{"compound": "CS₂", "space_group": "#64", "system": "pressure: 6 GPa", "method": "r²SCAN+D3(BJ)", "remark": "without LO-TO splitting", "highest zone-center phonon [cm⁻¹]": 1581, "measured": "CS2 (Cmce) at ambient pressure: highest zone-centre phonon 1530 cm⁻¹ (ATR infrared)"}
{"compound": "TiIrGe", "space_group": "#187", "method": "DFT-PBEsol", "remark": "without LO-TO splitting", "highest zone-center phonon [cm⁻¹]": 265}
{"compound": "Ti4RhAu3", "space_group": "I4/mmm", "method": "DFT-r2SCAN", "formation energy [eV per atom]": -0.46}
{"compound": "In₂Al₄P₃As₃", "space_group": "#156", "system": "in the Ga₂Al₄P₃As₃ lattice", "method": "DFT-HSE06", "calculated smallest direct gap [eV]": 2.507}
{"compound": "ScCu₂Ga₃", "space_group": "#191", "method": "DFT-r2SCAN", "density [g/cm³]": 6.892, "mean distance to the nearest neighbour [Å]": 2.572, "lattice constant a [Å]": 5.151, "lattice constant c [Å]": 3.998, "mean distance from the Ga site to its 8 nearest neighbours [Å]": 2.533}
{"compound": "HfV3P2", "space_group": "I4mm", "method": "DFT-r2SCAN", "lattice constant a [Å]": 3.552, "lattice constant c [Å]": 13.27, "density [g/cm³]": 7.802, "mean distance to the nearest neighbour [Å]": 2.501}
{"compound": "PtAu₂Zn₃", "space_group": "#123", "method": "optPBE-vdW", "formation energy [eV per atom]": -0.30}
{"compound": "V₃S₂", "space_group": "#139", "method": "HSE06+D3(BJ)", "remark": "doubtful: it relaxed to a cell whose proportions differ from the given one's by over 8%", "bulk modulus [GPa]": 142}
{"compound": "Fe2Ga2S5", "space_group": "P-3m1", "system": "+2.4% uniaxial strain along [11-20], other dimensions held", "method": "DFT (LDA)", "remark": "not the ground state", "calculated band gap [eV]": 0.00}
{"compound": "TiRhCu₂", "space_group": "#129", "method": "optPBE-vdW", "formation energy [eV per atom]": -0.33}
{"compound": "θ-Al₂O₃", "space_group": "#12", "system": "(001)-plane biaxial strain: -2%", "method": "r²SCAN+D4", "mean electronic relative permittivity": 2.973, "long-wavelength refractive index (mean over directions)": 1.724, "measured": "unstrained Al2O3 (phase not stated): refractive index 1.76 (at 500 nm, bulk); unstrained Al2O3 (sapphire, R-3c): electronic permittivity 3.071 (single crystal, extrapolated from visible refractive index, refractive index dispersion)"}
{"compound": "Cr7Ge", "space_group": "Pm-3", "system": "+1% biaxial strain in the (001) plane, other dimensions held", "method": "DFT-PBEsol", "lowest optical phonon at the zone centre (negative if imaginary) [cm⁻¹]": 156.4}